At the DFT (PBEsol) level, Ag2Al2SSe3 (C2) (+2.4% uniaxial strain along [100]) shows a calculated band-gap energy of 1.23 eV.
At the HSE06 hybrid DFT level, Hg$_2$S$_3$SeZn$_2$ (P3m1) shows a calculated minimum direct band gap of 0.782 eV.
At the SG4 level, AlSi$_2$Sr (P$\bar{3}$m1) shows an average volume per atom of 22.2 Å³/atom.
At the r2SCAN meta-GGA level, LaPdZnGa2 (I-4m2) shows an average volume per atom of 19.6 Å³/atom.
At the DFT-LDA level, ordered PbS$_{0.75}$Se$_{0.25}$ (R3m) shows a conduction-band effective mass of 0.64 m₀.
According to DFT (PBEsol), HfPdTe$_4$ (P$\bar{3}$m1) has a D(E) averaged from about 0.2 eV below to about 0.2 eV above E$_F$ of 0.310 states/eV per atom, a Voigt–Reuss–Hill shear modulus of 23.80 GPa, an isotropic Young's modulus in the Voigt–Reuss–Hill (VRH) scheme of 59.50 GPa, a stiffness matrix element C11 of 96.01 GPa, a stiffness matrix element C12 of 31.03 GPa and a stiffness matrix element C13 of 19.96 GPa.
According to PET-MAD-S 1.6 (machine-learned potential), F$_4$La$_3$Te$_4$Y (P2/m) has a Voigt–Reuss–Hill shear modulus of 14.56 GPa, an isotropic Young's modulus in the Voigt–Reuss–Hill (VRH) scheme of 40.19 GPa, a highest phonon frequency at q = 0 for the cell used in the calculation of 398.8 cm-1, a Poisson's ratio from the Hill-averaged bulk and shear moduli of 0.380, a v$_L$ (polycrystal) of 3.687 km s⁻¹ and a S-wave velocity of the polycrystalline material of 1.622 km s⁻¹.
According to r²SCAN+rVV10, HfTiCSb (P63mc) has a D(E) averaged from about 0.2 eV below to about 0.2 eV above E$_F$ of 0.549 states/eV per atom.
According to Stillinger-Weber (force field), SZn (P3m1) (remark: without LO-TO splitting) has a highest-frequency Γ mode without LO–TO splitting of 473 cm-1. In experiments on SZn (F-43m), the highest zone-centre phonon is 277 cm⁻¹ (Raman scattering at room temperature).
At the HSE06 hybrid DFT level, BiNbOs (F$\bar{4}$3m) shows a calculated minimum direct band gap of 2.147 eV, a reciprocal of the direction-averaged inverse hole effective mass of 0.481 m₀, a Voigt–Reuss–Hill shear modulus of 65.59 GPa, an isotropic Young's modulus in the Voigt–Reuss–Hill (VRH) scheme of 176.3 GPa, a stiffness matrix element C11 of 290.7 GPa and a stiffness matrix element C12 of 137.7 GPa.
According to MN15-L, AuPd$_2$Pt (P4/mmm) (cell parameters taken from Pd$_2$CoAu) has a D(E) averaged from about 0.2 eV below to about 0.2 eV above E$_F$ of 1.264 states/eV per atom and an average electron speed at the Fermi level of 3.111 10⁵ m/s.
At the HSE06 hybrid DFT level, Al$_3$CuGa$_2$Mg$_3$ (P$\bar{6}$2m) (remark: without LO-TO splitting) shows a highest-frequency Γ mode without LO–TO splitting of 294 cm-1.